First-principles data

Calculations on Cs2Cd2SnTe4 (space group C2/m) (-2% [100] uniaxial strain) with r2SCAN (remark: without LO-TO splitting) yield an ω_max(Γ) of 161 cm^-1. With MACE-MPA-0 (machine-learned potential), we obtain for Fe4Pt5 (space group I4/mmm) (remark: without LO-TO splitting) an ω_max(Γ) of 215 cm^-1. With r2SCAN, we obtain for Ni5GaAs (space group P4/mmm) a N(E) within ~0.2 eV of EF of 0.213 states/eV per atom. With r2SCAN, we obtain for PtAu3 (space group P4/mmm) a density of 19.30 g/cm^3, a mean distance to the closest neighbouring atom of 2.853 Å, a lattice constant a of 2.882 Å, a c lattice constant of 8.141 Å and an average Pt-site bond length (12 nearest neighbors) of 2.856 Å. Calculations on NaLi5 (space group P-62m) with PET-OMAD-S (machine-learned potential) yield a volume per atom of 23 Å³/atom. Calculations on W7Ir (space group Pm-3) with OFR2 yield an E_form of 0.0 eV/atom. Calculations on Sr3SSe2 (space group P-3m1) (at p = 2 GPa) with r²SCAN+D3(BJ) (remark: without LO-TO splitting) yield an ω_max(Γ) of 250 cm^-1. Calculations on Sr2MgZn (space group P4/mmm) (+3.38% shear strain between [100] and [001]) with PBEsol yield a minimum optical phonon frequency ω_min at the Γ point (imaginary modes negative) of 79.08 cm^-1. Calculations on BaFeO3 (space group Pm-3m) with BEEF-vdW yield a N(E) within ~0.2 eV of EF of 0.243 states/eV per atom, a spin polarization near the Fermi level of -12.26 % and a maximum site-projected spin moment of 2.969 μB. Calculations on TaV (space group Pm-3m) (1/1 SL) with WC yield a computed bandgap of 0.0 eV. Calculations on Rb2AsOF5 (space group I4mm) with HSE06 yield a computed bandgap of 5.5 eV. Calculations on chalcopyrite CuGaS2 with LDA yield a volume per atom of 18 Å³/atom. In the lab, CuGaS2 (I-42d) shows a volume of 18.72 Å³/atom (diffraction). Calculations on NbMoS3Se (space group P3m1) with HSE06+D3(BJ) yield a minimum optical phonon frequency ω_min at the Γ point (imaginary modes negative) of 34.38 cm^-1. With PBEsol, we obtain for CsBe4P3 (space group P4/mmm) (remark: doubtful) a direction-averaged optical dielectric constant of 8.675 and an orientationally averaged refractive index in the long-wavelength limit of 2.945. Calculations on CsPbCO3F (space group P-6m2) with LDA yield a computed bandgap of 3.3 eV. In the lab, it shows a band gap of 4.15 eV. With MACE-MPA-0 (machine-learned potential), we obtain for HfCrAg (space group P4/nmm) an E_form of 0.0 eV/atom.